Crystal	Space group	Case	Method	Remark	Calculated E_gap [eV]	measured
AlSiGeNbO8	I-4m2	-	r²SCAN	-	3.79	-
zinc blende ZnS	-	biaxial ε∥ = +1%, (001) plane	r²SCAN	-	2.78	unstrained ZnS (sphalerite, F-43m): band gap 3.6 eV
TaPb₂ScO₆	Pmm2	+2% [001] uniaxial strain	GW (G0W0@PBEsol)	-	3.47	-
Al₂GaN₃	Immm	-	mBJ	-	4.03	Al2GaN3 (alloy, P63mc): band gap 4.87 eV (film, optical transmittance and reflectance)
Ga₄N₃P	Imm2	-	HSE06@PBE	-	1.05	-
InTaScC	P3̄m1	ordered, space group P3m1, 0% unlike pairs	LAK	-	0.00	-
NbTiAs₂Cl₂	P2/m	-	HSE06	-	0.00	-
RuHfSr₂O₆	I4/m	+2.4% [100] uniaxial strain	RPBE	-	0.00	-
ZnCdSeTe	R3m	biaxial ε∥ = -0.8%, (0001) plane	HSE06@PBE	-	1.38	-
Mo₂S₃Se	Pmn2₁	biaxial ε∥ = +3%, (010) plane	HSE06@PBE	-	0.77	Mo2S3Se (alloy, P63/mmc): optical gap 1.79 eV (1 layer, photoluminescence)
AlInScYO₆	R3	-1.5% [11̄00] uniaxial strain	HSE06	-	5.34	-
Bi₃SbTe₆	Pm	+2.4% [100] uniaxial strain	LDA	-	0.17	-
GaAlN2	P4/mmm	-1.6% biaxial strain in the (001) plane	WC	-	0.92	-
K2NiF4-type ZrBa₂O₄	-	-	HSE06	-	4.63	-
SnGeO₂	Cm	-	LDA	-	1.50	-
In2Ga3As5	R3m	+3% biaxial strain in the (0001) plane, other dimensions held	PBEsol	doubtful: the gap is so narrow that the bands may be crossed or inverted	0.03	Ga0.6In0.4As (alloy, F-43m): band gap 0.9 eV (polycrystal, direct, n-type, extrapolated to 0 K, optical absorption)
Ge₇C	P3m1	biaxial ε∥ = -1.6%, (0001) plane	r²SCAN	-	0.00	-
PbSiP₂	P3m1	+1.6% equibiaxial strain in (0001), other strain components zero	r2SCAN+rVV10	-	0.50	-
Y₂O₃	Pbcn	-	PBEsol	-	4.20	Y2O3 (Ia-3): band gap 5.6 eV (approximate)
NbTaO₅	Pm	+3% [001] uniaxial strain	vdW-DF-cx	-	1.84	-
HfZr3O8	Amm2	at 15 GPa	HSE06@PBE	-	6.10	-
GaAl2N2P	P21	-	PBE	-	2.58	-
Ta₂AgNaO₆	R3	external pressure of 2 GPa	HSE06@PBE	-	3.94	-
Hg2SeTe	P3m1	+1.2% uniaxial strain along [11-20]	LDA	doubtful: the gap is so narrow that the bands may be crossed or inverted	0.04	-
MoWS₄	Cc	in the WMoSe₄ lattice	PBE0@PBE	-	1.69	unstrained MoWS4 (alloy, P63/mmc): band gap 1.4 eV (photoluminescence at ambient conditions)
BiTlS₂	R3̄m	biaxial ε∥ = +1.5%, (0001) plane	HSE06@PBE	-	0.84	unstrained BiTlS2 (R-3m): band gap 0.4 eV
HfZrSnSe6	P3m1	+1% biaxial strain in the (0001) plane	PBE0@PBE	-	1.62	-
TiSe₂	P4₂/nmc	in the ZrSe₂ lattice	LDA	-	0.00	unstrained TiSe2 (1T, normal state (1x1x1), P-3m1): band gap 0.08 eV (300 K, ARPES)
GeSi₄C₅	Cm	in the TaSi₄C₅ lattice	rev-vdW-DF2	-	1.69	-
AlGaSb₂	R3m	biaxial ε∥ = +1.2%, (0001) plane	HSE06@PBE	-	0.55	-
LuLaO₃	Pnma	+1% [001] uniaxial strain	PBE0@PBE	-	8.23	unstrained LuLaO3 (perovskite, Pnma): optical gap 5.6 eV
SiO2	C2/c	-2.25% uniaxial strain along [100], other dimensions held	r²SCAN	-	6.53	unstrained SiO2 (phase not stated): band gap 9.0 eV (300 K)